Computed values

Formula	Space group	Case	lab value	Functional	Result
AlB2PAs2	Imm2, #44	-	-	HSE06	theoretical maximum gap around the Fermi energy 1.348 eV; theoretical highest occupied to lowest unoccupied eigenvalue gap 1.348 eV
Sr5Bi2O2	P4/mmm, #123	-	-	r²SCAN	theoretical maximum gap around the Fermi energy 0.987 eV; theoretical highest occupied to lowest unoccupied eigenvalue gap 0.987 eV
HfSn3O8	P2, #3	-	-	HSE06	theoretical maximum gap around the Fermi energy 4.101 eV; theoretical highest occupied to lowest unoccupied eigenvalue gap 4.101 eV
Ta2O5	Cmcm, #63	neutral O monovacancy (site 2 of 3), 42-atom cell	undoped Ta2O5 (phase not stated): band gap = 4.0 eV (approximate)	r2SCAN+D3(BJ)-ATM	theoretical maximum gap around the Fermi energy 3.662 eV; theoretical highest occupied to lowest unoccupied eigenvalue gap 0.000 eV
Na2PtSe2	Cmc21, #36	-	-	HSE06	theoretical maximum gap around the Fermi energy 1.831 eV; theoretical highest occupied to lowest unoccupied eigenvalue gap 1.831 eV
PbB4O7	Pmn21, #31	substitutional S on the O site (site 1 of 4), 1 in 28	-	B3PW91	theoretical maximum gap around the Fermi energy 5.082 eV; theoretical highest occupied to lowest unoccupied eigenvalue gap 5.082 eV
Cu3PS4	Pmn21, #31	substitutional Cr on the Cu site (site 1 of 2), 8.33% Cr	-	DD-r2SCANH	theoretical maximum gap around the Fermi energy 1.751 eV; theoretical highest occupied to lowest unoccupied eigenvalue gap 1.751 eV; cell spin magnetic moment 5 μB; maximum atom-resolved spin moment 3.981 μB
SrSeO3	Pnma, #62	-	-	r²SCAN	theoretical maximum gap around the Fermi energy 4.405 eV; theoretical highest occupied to lowest unoccupied eigenvalue gap 4.405 eV
ilmenite-type MgGeO3	R-3, #148	substitutional Co on the Mg site, 1 in 8	undoped MgGeO3 (Pbca): optical gap = 5.68 eV (polycrystal, 295 K, diffuse reflectance)	PBEsol+U	theoretical maximum gap around the Fermi energy 3.065 eV; theoretical highest occupied to lowest unoccupied eigenvalue gap 3.065 eV
Ga8Se3S5	P3m1	-	-	r2SCAN+rVV10	theoretical maximum gap around the Fermi energy 1.762 eV; theoretical highest occupied to lowest unoccupied eigenvalue gap 1.762 eV
Ba2SrV2O8	R-3m	neutral Sr interstitial, 26-atom cell	-	HSE06	theoretical maximum gap around the Fermi energy 2.885 eV; theoretical highest occupied to lowest unoccupied eigenvalue gap 1.750 eV; cell spin magnetic moment 2 μB; maximum atom-resolved spin moment 0.936 μB
Ba2V2O7	C2/m	Pb substituting for Ba, 1 in 6	undoped Ba2V2O7 (P-1): band gap = 3.09 eV (powder, UV-visible absorption edge)	OFR2	theoretical maximum gap around the Fermi energy 3.011 eV; theoretical highest occupied to lowest unoccupied eigenvalue gap 3.011 eV